Calculated properties

YV2O6 (space group P-31m)
functional: WC
largest spin moment on one atom: 0.502 μB

Cs3RbRhO4 (space group Cm), +3.6% shear deformation between [010] and [100]
functional: LDA
largest spin moment on one atom: 1.480 μB

FeNb2O6 (space group P42/mnm)
functional: PBEsol
largest spin moment on one atom: 3.496 μB
experiment: FeNb2O6 (Pbcn): ordered moment 3.87 μB (for Fe, 4.2 K)

Sc4CoCu3 (space group P4/mmm), -1.2% biaxial strain parallel to (001)
functional: HSE06
remark: doubtful
largest spin moment on one atom: 1.528 μB

pyrochlore Lu2V2O7, at p = 8 GPa
functional: HSE06
largest spin moment on one atom: 0.994 μB
experiment: Lu2V2O7 (Fd-3m) at ambient pressure: ordered moment 0.97 μB (powder, for V, 5 K, SQUID saturation moment per V)

Fr2CuF5 (space group P4/mmm)
functional: HSE06
largest spin moment on one atom: 1.230 μB

C6H6Cl6FeO9Ru2 (space group P-1), at p = 1 GPa
functional: TASK
largest spin moment on one atom: 3.715 μB

Sc2MnZrO6 (space group R3)
functional: r²SCANh
largest spin moment on one atom: 4.552 μB

vanadium trichloride, atomically thin sheet
functional: HSE06
remark: doubtful: the cells may be in different spin or electronic states, so their differences needn't come from the stated change
largest spin moment on one atom: 1.888 μB

LiHoO2 (space group R-3m)
functional: HSE06
largest spin moment on one atom: 3.954 μB

MnCoCl3I (space group P1)
functional: HSE06
remark: not the ground state
largest spin moment on one atom: 4.524 μB

MnAlSbS (space group R3m)
functional: HSEsol
remark: not the ground state
largest spin moment on one atom: 4.525 μB